Task: estimate the r²SCAN result for lithium tetrafluoroborate [Pna2_1, orthorhombic].
Answer: calculated energy gap 9.74 eV

Task: estimate the GW (G0W0 from r²SCAN) result for YAuCl6 [C2, monoclinic].
Answer: calculated energy gap 3.44 eV

Q: What does HSE give for Ba2CdSe3 [Pnma, orthorhombic]?
A: The calculated energy gap is 2.58 eV.

Q: What does HSE give for LiAgNb2O6 [Cc, monoclinic]?
A: The calculated energy gap is 3.11 eV.

Q: What does r²SCAN give for Nb2NO6F [Cm]?
A: The calculated energy gap is 1.62 eV.

Task: estimate the HSE result for NaAgO [Cmme, orthorhombic].
Answer: calculated energy gap 2.05 eV

Q: What does r²SCAN+rVV10 give for In3AsSe2S [R3m, rhombohedral]?
A: The calculated energy gap is 0.63 eV.

Task: estimate the HSE result for Ba2NiTiO6 [P-3m1].
Answer: calculated energy gap 3.11 eV

Q: What does an optimally tuned hybrid with spin-orbit coupling give for CsCuO [Cmcm, orthorhombic]?
A: The calculated energy gap is 2.97 eV.

Task: estimate the HSE result for Pb2ThSe4 [I-42d].
Answer: calculated energy gap 1.98 eV

Task: estimate the HSE result for KLa2CuS4 [Cmcm, orthorhombic].
Answer: calculated energy gap 2.05 eV

Task: estimate the HSE result for lithium dihydrogen phosphate [Pna2_1, orthorhombic].
Answer: calculated energy gap 7.55 eV

Q: What does r²SCAN+rVV10 give for bismuth tellurochloride [Pnma, orthorhombic]?
A: The calculated energy gap is 1.24 eV.
Measurements on BiTeCl (polar hexagonal layered, P63mc) find a band gap of 0.7 eV (optical spectroscopy).

Task: estimate the r²SCAN+rVV10 result for SnSb4Te7 [P-3m1, trigonal].
Answer: calculated energy gap 0.29 eV

Task: estimate the DD-RSH-CAM with spin-orbit coupling result for Ba2TiPoO6 [R-3, rhombohedral].
Answer: calculated energy gap 3.15 eV

Task: estimate the G0W0 with spin-orbit coupling result for Tl3NbS4 [I-43m, cubic].
Answer: calculated energy gap 3.03 eV
In experiments on Tl3NbS4 (I-43m), the band gap is 2.58 eV.

Task: estimate the r²SCAN result for Li5AlSe [P4/mmm].
Answer: calculated energy gap 0.00 eV

Q: What does HSE give for Be10P2Se7 [P4_2/nmc, tetragonal]?
A: The calculated energy gap is 1.72 eV.

Task: estimate the r²SCAN+rVV10 result for CsNbO3 [Pm-3m].
Answer: calculated energy gap 1.70 eV

Q: What does r²SCAN+rVV10 give for Cs2LiFeCl6 [Fm-3m]?
A: The calculated energy gap is 1.55 eV.

Q: What does GW (G0W0 from r²SCAN) give for Li3AsSe4 [I-42m, tetragonal]?
A: The calculated energy gap is 3.08 eV.

Task: estimate the HSE result for KTmS2 [R-3m, rhombohedral] (remark: 4f levels left out).
Answer: calculated energy gap 3.32 eV

Task: estimate the HSE result for KTh2Nb3O12 [Cmc2_1, orthorhombic].
Answer: calculated energy gap 4.50 eV

Task: estimate the HSE result for Y2GeCl2 [R-3m].
Answer: calculated energy gap 0.49 eV